We ran r²SCAN+D3(BJ) on Nb₃TeCl₇ (space group P3̄m1) and found that its V/N is 23.7 Å3/atom.
We ran GGA-PBEsol on Ti₂WNi (space group Cmmm) and found that its V/N is 14.4 Å3/atom.
When MoPt₃Pd₃ (space group P6₃/m) is calculated with r²SCAN+rVV10, the V/N is 14.9 Å3/atom.
We ran PET-MAD-S 1.6 (machine-learned potential) on Cd₂HgS₂Se (space group Imm2) and found that its V/N is 26.8 Å3/atom.
We ran PET-MAD-S 1.6 (machine-learned potential) on Ba₃SrSi₈ (space group P3̄m1) and found that its V/N is 25.0 Å3/atom.
When SiGeC₂ (space group Pmn2₁) is calculated with GFN1-xTB (tight binding), the V/N is 12.4 Å3/atom.
We ran HSE12s on Na₃GaH₆ (space group Fm3̄m) and found that its V/N is 11.7 Å3/atom.
We ran SevenNet-0 (machine-learned potential) on CrWB2 (space group I41md) and found that its V/N is 9.5 Å3/atom.
We ran r²SCAN on Pd₅Ag (space group P4/mmm) and found that its V/N is 15.3 Å3/atom.
We ran SevenNet-0 (machine-learned potential) on AgIrAu10 (space group P-1) and found that its V/N is 17.8 Å3/atom.
When MnCr₃Co₄Ge₄ (space group C2/m) is calculated with r²SCAN, the V/N is 12.6 Å3/atom.
We ran GGA-PBEsol on alpha-Ti₂O₃ and found that its V/N is 10.2 Å3/atom. Experimentally, it has a volume of 10.53 Å³/atom (diffraction).
We ran r²SCAN on SrNi₂F₆ (space group P3̄1m) and found that its V/N is 13.8 Å3/atom.
We ran GGA-PBEsol on Sc₄Pd₂CuIn (space group R3̄m) and found that its V/N is 18.2 Å3/atom.
When Cs₄KH₅ (space group R3̄m) is calculated with r²SCAN, the V/N is 30.4 Å3/atom.
When BaPdAg₂ (space group R3̄m) is calculated with LDA, the V/N is 24.1 Å3/atom.